Computed values

At the DFT (r2SCAN) level, Mn2O9RuSr3 (P63/mmc, hexagonal) shows a net spin moment of 0.00 μB/atom.
At the PET-OMAD-S (machine-learned potential) level, SiC2 (silicon dicarbide) (P-3m1, trigonal) (ε_biax = -0.5% in the (0001) plane) shows an E(ε) − E(0) of 0.844 meV/atom and a mean in-plane stress (negative in compression) of -2.940 GPa.
According to DFT (r2SCAN), In2GaSb3 (I-4m2) has an average volume per atom of 33.1 Å^3/atom.
At the PET-OMat-S (machine-learned potential) level, O2SeSrV (P4/mmm, tetragonal) shows an elastic constant C44 of 32.36 GPa and a Hill-averaged Poisson ratio of 0.307.
In the lab, CdS (P63mc) shows a band gap of 2.42 eV. According to DFT (PBE), rock-salt cadmium sulfide (Fm-3m, cubic) has a theoretical E_gap of 0.25 eV.
According to GW (G0W0@LDA), rhombohedral KNbO3 (R3m) has a theoretical E_gap of 3.59 eV.
According to DFT (PBE), FeMgO2 (Pmmm, orthorhombic) (ε_biax = -0.5% in the (001) plane) (remark: doubtful) has a largest O–ligand distance in the first coordination shell of 2.157 Å.
At the PW91 level, NiSi2 (nickel disilicide) (Fm-3m, cubic) shows a lowest optical phonon frequency at Γ (imaginary shown as negative) of 291.3 cm^-1.
According to DFT (PBEsol), C6Cr2HfTa3 (C2, monoclinic) (AFM, alternating (001) planes) has a net spin moment of 0.00 μB/atom.
At the DFT (r2SCAN) level, rock-salt tantalum carbide (Fm-3m, cubic) shows an average DOS within approximately ±0.2 eV of the Fermi level of 0.304 states/eV per atom and a Fermi velocity averaged over the Fermi surface of 9.960 10⁵ m/s.
According to vdW-DF2, S2SnZn (P-6m2, hexagonal) has an orientationally averaged effective hole mass (harmonic average) of 1.967 m₀.
According to DFT-LDA, ReS2Se2W (P3m1, trigonal) has an average DOS within approximately ±0.2 eV of the Fermi level of 0.485 states/eV per atom.
At the DFT-LDA level, ordered PdGe0.5Si0.5 (Pmn21, orthorhombic) (ε_biax = +1.5% in the (001) plane) shows an average DOS within approximately ±0.2 eV of the Fermi level of 0.229 states/eV per atom, an E(ε) − E(0) of 4.516 meV/atom and a mean in-plane stress (negative in compression) of 3.139 GPa.
At the PET-OMat-S+D3(BJ) (machine-learned potential) level, Cd2S3Zn (C2, monoclinic) (ε_biax = +2% in the (001) plane) shows an E(ε) − E(0) of 4.311 meV/atom and a mean in-plane stress (negative in compression) of 1.483 GPa.
At the HSE06@PBE level, LiBSiO4 (I-4) (on the lattice of LiBGeO4) shows a theoretical direct gap E_g,dir of 8.264 eV.
Experiment gives AlB2Fe2 (Cmmm) an ordered moment of 1.22 μB (for Fe, 5 K, SQUID saturation magnetization per Fe atom). At the DFT (PBE) level, AlB2Fe2 (Cmmm, orthorhombic) shows an average DOS within approximately ±0.2 eV of the Fermi level of 0.389 states/eV per atom, a spin polarization near the Fermi level of -5.86 % and a highest spin moment of any atom of 1.357 μB.